DFT results

Q: What does PET-MAD-S 1.6+D3(BJ) (machine-learned potential) give for monoclinic arsenic telluride (+3% strain applied along the [001] axis)?
A: The average volume per atom is 29.9 Å3/atom.
As measured, unstrained As2Te3 (C2/m) has a volume of 28.47 Å³/atom (diffraction).

Task: estimate the r²SCAN result for orthorhombic Sc₂GeSe (Pmmm, no. 47).
Answer: average volume per atom 20.7 Å3/atom

Task: estimate the r2SCAN+rVV10 result for monoclinic PbH₃BCl₅NSi (P2₁/m, no. 11).
Answer: average volume per atom 21.0 Å3/atom

Q: What does r²SCAN give for rhombohedral Pt₃Cu₄ (R3m, no. 160) (+3% (10-10) biaxial strain)?
A: The average volume per atom is 13.9 Å3/atom.

Q: What does rMS-RPBEl give for hexagonal CaCu₃Si₂ (P6/mmm, no. 191)?
A: The average volume per atom is 15.2 Å3/atom.

Task: estimate the PET-OMAD-S (machine-learned potential) result for trigonal Zr₆PdSn (P3, no. 143).
Answer: average volume per atom 20.6 Å3/atom

Q: What does r²SCAN give for Ca8Bi3AsO2 (Amm2)?
A: The average volume per atom is 25.8 Å3/atom.

Task: estimate the GGA-PBEsol result for Co4FePtNi12 (P-1) (-2% uniaxial strain along [100]).
Answer: average volume per atom 10.7 Å3/atom

Q: What does vdW-DF-C09 give for rhombohedral ordered Sn₀.₆Si₀.₄ (R-3m, no. 166) (+2% (0001) biaxial strain)?
A: The average volume per atom is 30.0 Å3/atom.

Q: What does PET-OMAD-S (machine-learned potential) give for trigonal Au₂In₂Sb (P3m1, no. 156) (under an applied pressure of 1 GPa)?
A: The average volume per atom is 23.4 Å3/atom.

Q: What does rVV10 give for Re2Pt2Se5Te3 (P3m1)?
A: The average volume per atom is 23.7 Å3/atom.

Task: estimate the r²SCAN result for orthorhombic YCo (Cmcm, no. 63) (-3% strain applied along the [100] axis).
Answer: average volume per atom 19.9 Å3/atom

Q: What does r²SCAN give for tetragonal TaIr₃Ga₂ (P4/mmm, no. 123) (under an applied pressure of 5 GPa)?
A: The average volume per atom is 14.2 Å3/atom.

Q: What does HSE06+D3 give for cubic carbon dioxide (Pa-3, no. 205) (under an applied pressure of 6 GPa)?
A: The average volume per atom is 11.2 Å3/atom.
Measurements on CO2 (Pa-3) at ambient pressure find a volume of 14.82 Å³/atom (150 K, diffraction).

Task: estimate the rVV10 result for C6F8O4 (P-1).
Answer: average volume per atom 11.9 Å3/atom

Task: estimate the PET-MAD-S 1.6 (machine-learned potential) result for rhombohedral Ag₆Cu (R-3, no. 148).
Answer: average volume per atom 16.6 Å3/atom

Q: What does GGA-PBEsol give for orthorhombic Ag₂PdO₂ (Immm, no. 71) (-2% (010) biaxial strain)?
A: The average volume per atom is 12.9 Å3/atom.
Experiment gives unstrained Ag2PdO2 (Immm) a volume of 13.56 Å³/atom (diffraction).

Q: What does r2SCAN+rVV10 give for monoclinic PdSBr (C2/m, no. 12) (+1.5% (001) biaxial strain)?
A: The average volume per atom is 23.2 Å3/atom.

Task: estimate the r²SCAN result for trigonal KNaMnCl₆ (P312, no. 149).
Answer: average volume per atom 28.2 Å3/atom

Q: What does PET-MAD-S 1.6+D3(BJ) (machine-learned potential) give for hexagonal RuN₃O₃Br (P6₃mc, no. 186)?
A: The average volume per atom is 18.7 Å3/atom.

Task: estimate the rev-vdW-DF2 result for rhombohedral Ge₃Bi₂Te₆ (R3m, no. 160) (under an applied pressure of 0.5 GPa).
Answer: average volume per atom 30.2 Å3/atom
Experiment gives Ge3Bi2Te6 (R3m) at ambient pressure a volume of 28.37 Å³/atom (diffraction).

Q: What does PET-OMat-S (machine-learned potential) give for antiperovskite La₃InN?
A: The average volume per atom is 27.2 Å3/atom.
In the lab, it shows a volume of 26.96 Å³/atom (diffraction).

Q: What does LDA give for monoclinic CdSbP (C2, no. 5)?
A: The average volume per atom is 25.0 Å3/atom.

Q: What does BEEF-vdW give for RuO4 (C2/c)?
A: The average volume per atom is 18.1 Å3/atom.